Calculated properties

With r2SCAN+rVV10, we obtain for CrGeTe3 (Cmc21) a volume per atom of 27.4 A^3/atom. As measured, CrGeTe3 (R-3) has a volume of 27.36 Å³/atom (270 K, diffraction).

Calculations on CrO6Sr2W (P21/c) with r2SCAN+U yield a mean Bader charge on strontium atoms of 1.63 e, a mean Bader charge on chromium atoms of 1.90 e, a mean Bader charge on tungsten atoms of 2.83 e and a mean Bader charge on oxygen atoms of -1.33 e.

Calculations on C5H11Cl3GaN (P-1) with HSE06 hybrid DFT yield a theoretical direct gap Eg^dir of 6.85 eV and a theoretical band gap with SOC of 6.67 eV.

With r2SCAN+U+rVV10, we obtain for CrF5 (P21) a splitting between the top valence band and the next same-spin band of 0.00 eV.